How well do first-principles methods describe AlSb (F-43m)?

Poisson's ratio: calculated: r2SCAN meta-GGA 0.257; HSE06+D3 0.27; SOGGA11 0.304; HSE06 hybrid DFT 0.254; PET-MAD-S 1.6 (machine-learned potential) 0.28; PW91 0.255; vdW-DF3-opt2 0.261; PBE0 0.255; DFT (PBE) 0.255; PET-OMAD-S (machine-learned potential) 0.244; DFT (PBEsol) 0.272; r2SCAN0 0.255; DFT-LDA 0.27; rVV10 0.259 | measured: 0.26 (polycrystal, 298 K); 0.268 (isotropic average of measured elastic constants); 0.33 (zincblende)
Young's modulus: calculated: optB86b-vdW 72.01 GPa; r2SCAN+D3(BJ) 82.33 GPa; DFT (PBE) 72.67 GPa; HSEsol 83.5 GPa; r2SCAN meta-GGA 81.59 GPa; HSE06 hybrid DFT 82.29 GPa; DFT-LDA 77.52 GPa; PBE0 83.6 GPa; vdW-DF3-opt2 73.8 GPa; DFT (PBEsol) 73.35 GPa; PBEsol+D3(BJ) 74.15 GPa; PBE+D4 74.65 GPa; PET-OMat-S (machine-learned potential) 71.11 GPa; PET-OMat-S+D3(BJ) (machine-learned potential) 72.02 GPa | measured: 83 GPa (polycrystal, 298 K); 79.4 GPa (zincblende, isotropic polycrystal average)
Transverse speed of sound: calculated: BEEF-vdW 2.68 km/s; DFT-LDA 2.646 km/s; vdW-DF3-opt2 2.65 km/s; MACE-MPA-0 (machine-learned potential) 2.461 km/s; SCAN 2.78 km/s; r2SCAN meta-GGA 2.783 km/s; rev-vdW-DF2 2.65 km/s; DFT (PBEsol) 2.618 km/s; DFT (PBE) 2.659 km/s; HSE06 hybrid DFT 2.79 km/s; PET-MAD-S 1.6 (machine-learned potential) 2.509 km/s; r2SCAN+D3(BJ) 2.772 km/s; SOGGA11 2.437 km/s; PBE+D3 2.64 km/s | measured: 2.84 km/s
Lattice thermal conductivity at 300 K: calculated: PET-OMat-S+D3(BJ) (machine-learned potential) 40.01 W/(m K); Boltzmann equation in r2SCAN 61.35 W/(m K); PET-MAD-S 1.6+D3(BJ) (machine-learned potential) 42.64 W/(m K); Boltzmann equation in the hybrid HSE06, by the Boltzmann equation in HSE06 60.61 W/(m K); PET-MAD-S 1.6 (machine-learned potential) 47.67 W/(m K); DFT (PBEsol) 41.05 W/(m K); PET-OMAD-S (machine-learned potential) 42.66 W/(m K); r2SCAN meta-GGA 62.3 W/(m K); Boltzmann equation in r2SCAN+rVV10 56.3 W/(m K); PET-OMat-S (machine-learned potential) 38.12 W/(m K); r2SCAN+rVV10 56 W/(m K); Boltzmann equation in PET-MAD, on a structure that the potential relaxed and DFT didn't, by the Boltzmann equation in a learned potential 43.99 W/(m K); PET-OMAD-S+D3(BJ) (machine-learned potential) 44.57 W/(m K) | measured: 60 W/(m K) (thermal conductivity, sphalerite, 300 K); 0.56 W/(cm K), or 56 W/(m K) (thermal conductivity); 0.57 W/(cm K), or 57 W/(m K) (thermal conductivity, 300 K, lattice part); 0.59 W/(cm K), or 59 W/(m K) (thermal conductivity, 298 K)
C44: calculated: optB86b-vdW 36.37 GPa; HSE06 hybrid DFT 41.27 GPa; BLYP 36.4 GPa; DFT (PBEsol) 37.09 GPa; DFT (PBE) 36.59 GPa; revPBE 36.3 GPa; RPBE+D3 38.66 GPa; PET-MAD-S 1.6+D3(BJ) (machine-learned potential) 35.04 GPa; PBE0 42.1 GPa; TPSS 37.56 GPa; PBE+D4 37.85 GPa; DFT-LDA 39.13 GPa; HSEsol 42 GPa; r2SCAN meta-GGA 41.06 GPa | measured: 40.76 GPa (single crystal, 298 K); 41.5 GPa (300 K)
C11: calculated: HSE06 hybrid DFT 87.1 GPa; r2SCANh 88.8 GPa; r2SCAN meta-GGA 86.09 GPa; TPSS 79.28 GPa; r2SCAN+D3(BJ) 87.91 GPa; PBE+D3 81.3 GPa; DFT-LDA 84.41 GPa; r2SCAN0 92.7 GPa; r2SCAN+D3 88 GPa; DFT (PBEsol) 80.7 GPa; PBE0 88.1 GPa; PW91 77.44 GPa; PET-MAD-S 1.6+D3(BJ) (machine-learned potential) 74.95 GPa; rVV10 75.3 GPa | measured: 88 GPa; 89.39 GPa (sphalerite, 300 K, ultrasonic wave propagation); 87.69 GPa (zinc blende, 300 K); 89.4 GPa (ZnS type, single crystal, adiabatic)
Debye temperature: calculated: vdW-DF-cx 280 K; r2SCAN meta-GGA 297.7 K; BLYP 283 K; HSE06+D3 302 K; MS2 294 K; DFT-LDA 287.2 K; PBE0 302 K; HSE06 hybrid DFT 299.2 K; DFT (PBE) 282.4 K; PET-MAD-S 1.6+D3(BJ) (machine-learned potential) 268.4 K; DFT (PBEsol) 281.9 K; HSEsol 300 K; PW91 283.9 K; rev-vdW-DF2 281 K | measured: 292 K (referred to 0 K); 294 K; 295 K (sphalerite, 300 K); 295.4 K (zincblende, from elastic constants, referred to 0 K)
Grüneisen parameter at 300 K: calculated: PET-OMAD-S (machine-learned potential) 0.299; DFT-LDA 0.486; DFT (PBE) 0.586; r2SCAN+rVV10, quasi-harmonic to first order 0.57; r2SCAN+rVV10 0.57; DFT (PBEsol) 0.495; a learned potential, quasi-harmonic to first order, on a structure that the potential relaxed and DFT didn't 0.58; first-order quasi-harmonic phonons in HSE06 (with r2SCAN's k-mesh correction) 0.55 | measured: 0.6 (high-temperature value, thermal expansion)
Electron mass: calculated: AM05 0.317 m_e; r2SCAN+SOC 0.306 m_e; mBJ 0.316 m_e; r2SCAN meta-GGA 0.306 m_e; DFT-LDA 0.325 m_e; GLLB-SC 0.352 m_e; r2SCAN+D4 0.312 m_e; RPBE 0.356 m_e; r2SCAN, without spin-orbit coupling, over all directions 0.35 m_e; MS2 0.315 m_e; RPBE+D3(BJ) 0.168 m_e; r2SCAN+rVV10 0.35 m_e; DFT (PBEsol) 0.32 m_e; DFT (PBE) 0.333 m_e | measured: 0.3 m_e (approximate)
Thermal expansion at 300 K: calculated: DFT (PBEsol) 3.942 10⁻⁶/K; r2SCAN+rVV10, quasi-harmonic to first order 4.3 10⁻⁶/K; DFT (PBE) 4.952 10⁻⁶/K; PET-OMAD-S (machine-learned potential) 2.59 10⁻⁶/K; fully quasi-harmonic phonons in HSE06 (with r2SCAN's k-mesh correction) 4.3 10⁻⁶/K; r2SCAN+rVV10 4.4 10⁻⁶/K; DFT-LDA 3.776 10⁻⁶/K; r2SCAN+rVV10, quasi-harmonic to first order, by r2SCAN with dispersion forces 4.3 10⁻⁶/K; first-order quasi-harmonic phonons in HSE06 (with r2SCAN's k-mesh correction) 4.2 10⁻⁶/K; a learned potential, quasi-harmonic to first order, on a structure that the potential relaxed and DFT didn't 4.3 10⁻⁶/K | measured: 4.25 10⁻⁶/K (polycrystal, 297 K); 4.9 10⁻⁶/K (sphalerite); 3.7 10⁻⁶/K (zincblende, 300 K)